First-principles data

Task: estimate the evGW0 result for gallium telluride (GaTe) (R3m, no. 160).
Answer: calculated VBM–CBM gap 1.4 eV
Measurements on GaTe (C2/m) find a band gap of 1.66 eV (298 K).

Q: What does r2SCAN give for Pr4Th6H6Se15 (P63/m) (remark: 4f levels left out)?
A: The calculated VBM–CBM gap is 1.3 eV.

Q: What does HSE06 give for InAlO3 (R3c)?
A: The calculated VBM–CBM gap is 4.2 eV.

Task: estimate the r2SCAN result for Zr8O2N (P-3m1, no. 164).
Answer: calculated VBM–CBM gap 0.0 eV

Task: estimate the HSE06 result for Ca3Sn2As2Se2 (P-3m1).
Answer: calculated VBM–CBM gap 0.5 eV

Q: What does HSE06+D3 give for BaWS4 (I4_1/a, no. 88)?
A: The calculated VBM–CBM gap is 2.2 eV.

Q: What does G0W0 with spin-orbit coupling give for Ge2SeS (R3m, no. 160)?
A: The calculated VBM–CBM gap is 0.6 eV.
In experiments on Ge2SeS (alloy, Pnma), the band gap is 1.28 eV (optical absorption).

Q: What does r2SCAN+rVV10 give for bismuth germanate (Bi4Ge3O12) (I-43d, no. 220)?
A: The calculated VBM–CBM gap is 4.2 eV.
In experiments on Bi4Ge3O12 (I-43d), the band gap is 4.1 eV (eulytite, 298 K, approximate).

Task: estimate the r2SCANh result for BeGeN2 (Pna2_1, no. 33).
Answer: calculated VBM–CBM gap 5.0 eV
In the lab, BeGeN2 (Pmc21) shows a band gap of 4.9 eV (powder, diffuse reflectance).

Q: What does r2SCAN+rVV10 give for Sr2Ca3As3 (P63/mcm)?
A: The calculated VBM–CBM gap is 0.0 eV.

Q: What does G0W0 with spin-orbit coupling give for SrBeBiH (P6_3mc, no. 186)?
A: The calculated VBM–CBM gap is 1.2 eV.

Task: estimate the HSEsol result for cesium telluride (Cs2Te) (Pnma, no. 62).
Answer: calculated VBM–CBM gap 2.6 eV
When Cs2Te (Pnma) is measured, the band gap is 3.3 eV.